DFT results

According to r2SCAN, Sc2NbN3 (P-3m1, #164) has a formation energy per atom of -1.9 eV per atom.

At the an optimally tuned hybrid with spin-orbit coupling level, RuN3F2 (P-1, #2) shows a calculated band gap E_g of 4.9 eV.

At the HSE06 level, orthorhombic copper germanate (Pmma, #51) (remark: relaxed again to an a axis 10% longer than its try's) shows a HSE06 maximum zone-center phonon frequency without the non-analytical term correction of 896 1/cm, a maximum IR mode intensity calculated with HSE06 of 640 km/mol per formula unit, a HSE06 total integrated infrared absorption intensity per unit volume of 36.90 km/mol per Å³ and a HSE06-calculated ratio of the strongest infrared line's strength to the summed strength of all lines of 26 %. Measurements on it find a highest zone-centre phonon of 880 cm⁻¹ (orthorhombic, powder, 300 K, FT-Raman spectroscopy).

At the r2SCAN level, TiNb3Al20 (P312, #149) shows a formation energy per atom of -0.2 eV per atom.

At the PBEsol level, TiNbN2 (P6_3/mmc, #194) shows a B_0 of 319 GPa.

At the r2SCAN level, Na5Cd12In12 (I-43m, #217) shows a Q_LSP (−ε′/ε″) at 250 nm of 3.13 and a reflectance R at λ = 250 nm of 80 %.

At the r2SCANh level, Zn10Si9As4P12Te4 (I-4) shows a calculated direct band gap of 1.94 eV, a calculated energy gap including spin-orbit interaction of 1.82 eV, a mass per unit volume of 4.24 g/cm³ and a signed distance to the hull of all other phases (positive above) of 48 meV/atom.

According to r2SCAN, La2AlI2 (P-3m1) has an ω_p,mid/ω_p,max (principal values) of 1, an α_sol (flat surface) of 68 %, a visible light transmission (VLT) at 200 nm film thickness of 1 %, a Q_LSP (−ε′/ε″) at 555 nm of 0.00, a reflectance R at λ = 555 nm of 24 % and a polarization contrast in reflectance at 555 nm of 17 points.

According to strained cells' stresses (r2SCAN), Te7Se2 (P2/c, #13) (temperature: 300, bands: hse06, carriers: holes, doping: 19) has a longitudinal modulus C_L as entered in AMSET of 20 GPa.

At the r2SCAN level, Rb5SnP3 (Pnma, #62) shows a mass per unit volume of 3.21 g/cm³, a signed distance to the hull of all other phases (positive above) of 14 meV/atom and an E_coh of 2.35 eV per atom.

According to HSE06, WO3 (P6) has a calculated direct band gap of 3.96 eV, a mass per unit volume of 6.76 g/cm³ and a signed distance to the hull of all other phases (positive above) of 12 meV/atom. When WO3 (P21/c) is measured, the smallest direct gap is 3.5 eV (direct optical gap, photoelectrochemical) and the density is 7.16 g/cm³.

According to r2SCAN, Sr12Nd4O15 (Im-3m, #229) has a mass per unit volume of 5.74 g/cm³, a signed distance to the hull of all other phases (positive above) of 100 meV/atom and a Fermi-level density of states of 0.24 per eV per atom.

At the r2SCAN level, Sn5Sb6 (P4/nmm, #129) shows a root-mean-square Fermi speed ⟨v_F²⟩^(1/2) of 12.89 10⁵ m/s, a Drude plasma frequency for E ∥ a of 8.50 eV, an ω_p (E ∥ b) of 8.50 eV and a c-axis plasma energy ħω_p of 2.48 eV.

At the r2SCAN level, Li2Mn3Co3NiGe3 (Imm2) shows a formation energy per atom of -0.2 eV per atom.

According to r2SCAN, HgGaAlSiAs4 (I-4) has a formation energy per atom of -0.3 eV per atom.

According to r2SCAN, Lu5RhAu9 (I4mm) has a total magnetic moment per atom of 0.0 Bohr magnetons per atom.

According to r2SCAN, NiAs-type FeN (P63/mmc) has a maximum local magnetic moment of 2.89 μB, a spontaneous magnetization of 0.00 T, a magnitude of the spin polarisation P at the Fermi energy of 0.00 % and a ferromagnetic stabilization energy relative to the lowest competing magnetic order of -18 meV per magnetic atom.

According to r2SCAN, the (121) surface plane of MgAlIrS4 (Imma, #74) (remark: may be polar) has an E_surf of 0.8 J/m^2.

At the r2SCAN level, Sr4PtAs2 (I-42d) shows a formation energy per atom of -1.2 eV per atom.

At the HSE06 level, SiO(SO3) (Pnma, #62) shows a calculated band gap E_g of 6.7 eV.

According to r2SCAN+rVV10, K4Pr2Se3S4 (P2, #3) has a volume per atom of 29 Å³/atom.

According to HSE06, Sc(C2H3O2)(OCN)F (P1) has a volume per atom of 14 Å³/atom.

According to r2SCAN+rVV10, the (10-10) surface plane of MoTe3O9 (P31c, #159) has an E_surf of 0.6 J/m^2.

According to r2SCAN, quasi-harmonic to first order, AlB2-type yttrium diboride has a direction-averaged linear expansion coefficient α_L(300 K) computed with the r2SCAN functional of 6.7 10⁻⁶/K, a mean linear CTE (300–1000 K, r2SCAN) of 8.4 10⁻⁶/K, a r2SCAN Grüneisen parameter γ at 300 K of 1.31 and an isochoric temperature derivative of pressure at 300 K from r2SCAN of 3.27 MPa/K. In experiments on it, the linear thermal expansion coefficient is 9.4 10⁻⁶/K (in the basal plane, 300 to 900 K).

At the HSE06 level, Cr2MoCN2 (P6_3/mmc, #194) shows a calculated direct band gap of 0.43 eV.

According to r2SCAN+rVV10, Si2As (R-3m, #166) has a total magnetic moment per atom of 0.0 Bohr magnetons per atom.

According to a fit to the RPA's screening (on r2SCAN's bands), BaAu2SnTe4 (I222, #23) has a range-separation parameter of 1.15 Å⁻¹.

At the r2SCAN level, Y2InH (P4/nmm, #129) shows a B_0 of 62 GPa.

According to AMSET without the carriers' screening of phonons (r2SCAN's bands fitted to HSE06's, with spin-orbit coupling), NaCu7Ti2Se8 (P-4m2, #115) (temperature: 300, bands: hse06, carriers: electrons, doping: 19) has a μ_e (AMSET, 300 K) of 13 cm² V⁻¹ s⁻¹, an electron mobility μ_e at 300 K along the second-highest-mobility axis (AMSET) of 13 cm² V⁻¹ s⁻¹, a relative contribution of polar optical phonons to electron scattering in the pure crystal at 300 K of 76 %, a polar optical phonon scattering rate of electrons in the pure crystal at 300 K of 35.2 per ps, an AMSET-calculated mobility at 300 K for an electron concentration of 10¹⁹ cm⁻³ of 6 cm² V⁻¹ s⁻¹ and an AMSET n-type conductivity at 300 K for n = 10¹⁹ cm⁻³ of 10 S/cm.

According to r2SCAN, the (112) surface plane of Mo4TcGeB2 (I4/mcm, #140) has an E_surf of 2.6 J/m^2.

At the r2SCAN level, CaRhIn4 (Pmma) shows a formation energy per atom of -0.5 eV per atom.

At the HSE06 level, zircon-type tantalum borate (temperature: 300) shows a lattice thermal conductivity along the most conductive direction at 300 K from the Boltzmann transport equation with HSE06 of 55.82 W/mK, an isotopically pure mean κ_L at 300 K (HSE06, BTE) of 48.64 W/mK, a four-phonon scattering fraction for heat-carrying phonons at 300 K (BTE, HSE06) of 2.4 %, a phonon mean free path at which the normalized cumulative κ_L reaches 0.5 (BTE with HSE06, T = 300 K) of 200.0 nm, an a-axis lattice thermal conductivity at 300 K (BTE, HSE06) of 44.79 W/mK and a lattice contribution to the thermal conductivity along b at 300 K (Boltzmann transport, HSE06 hybrid functional) of 44.79 W/mK.